According to r2SCAN+rVV10, BeIrB [P4/nmm] has a volume of 9.5 Å³/atom.

At the r2SCAN level, BePd7 [R3] shows a volume of 14.4 Å³/atom.

According to PBEsol, YBaTe2 [P63/mmc] has a volume of 33.5 Å³/atom.

At the r2SCAN level, inverse perovskite InSc3N shows a volume of 17.7 Å³/atom. When it is measured, the volume is 17.60 Å³/atom (diffraction).

At the r2SCAN+rVV10 level, Sn3Sb2 [R-3m] shows a volume of 29.0 Å³/atom.

According to r2SCAN+U, VLi2O3 [Imm2] has a volume of 8.5 Å³/atom.

According to r2SCAN, lithium fluoride [P63mc] has a volume of 9.9 Å³/atom. As measured, LiF (Fm-3m) has a volume of 8.17 Å³/atom (diffraction).

At the r2SCAN level, NaCl-type scandium monophosphide shows a volume of 18.8 Å³/atom. Measurements on ScP (Fm-3m) find a volume of 18.74 Å³/atom (diffraction).

According to r2SCAN, PtZnO3 [R-3] has a volume of 10.8 Å³/atom.

According to vdW-DF-cx, Au2AgBr3 [Cmme] has a volume of 26.5 Å³/atom.

According to PBEsol, PtMgH [P4/mmm] has a volume of 11.5 Å³/atom.

According to r2SCAN+rVV10, Be2CaCl6 [C2/c] has a volume of 22.7 Å³/atom.

At the r2SCAN level, CrLuC2 [P63/mmc] shows a volume of 11.2 Å³/atom.

At the r2SCAN level, URbO3Cl [C2/m] shows a volume of 22.1 Å³/atom. Measurements on URbO3Cl (P21/m) find a volume of 20.88 Å³/atom (296 K, diffraction).

According to r2SCAN, OsPaPO [P4/nmm] has a volume of 15.1 Å³/atom.

At the r2SCAN level, WZn3N4 [I-42m] shows a volume of 12.1 Å³/atom.

According to r2SCAN, SrSmO4B [R32] has a volume of 13.9 Å³/atom.

At the r2SCAN level, BiPb2Hg3Sr3 [P3m1] shows a volume of 31.8 Å³/atom.

At the r2SCAN level, RbKCu2H4 [P2/c] shows a volume of 16.6 Å³/atom.

At the r2SCAN level, NbTaNa2S4 [Pmma] shows a volume of 17.8 Å³/atom.

According to r2SCAN, In9Th7 [Amm2] has a volume of 28.3 Å³/atom.

At the r2SCAN level, TlNa3F6 [P-3c1] shows a volume of 14.4 Å³/atom.

According to r2SCAN, BaPt3Ge [P4mm] has a volume of 20.4 Å³/atom.

According to r2SCAN, W2TcAlSi5 [P4/nmm] has a volume of 13.4 Å³/atom.

At the r2SCAN+rVV10 level, ZrSnO4 [P2/c] shows a volume of 12.1 Å³/atom.

At the r2SCAN level, NbTiSbO6 [Cc] shows a volume of 12.4 Å³/atom.

According to optB86b-vdW, rhombohedral CsGeBr3 [R3m] has a volume of 34.5 Å³/atom.

At the r2SCAN+U level, ZnFe6O7 [P-6] shows a volume of 11.8 Å³/atom.

At the HSE06+D3 level, SnPbI4 [C2/m] shows a volume of 39.9 Å³/atom.

According to r2SCAN+D4, AuSbTe [C2/c] has a volume of 27.5 Å³/atom.

According to PBEsol, TlTi3C [Pm-3m] has a volume of 14.9 Å³/atom.

According to r2SCAN, HgCdAsBr [I212121] has a volume of 32.9 Å³/atom.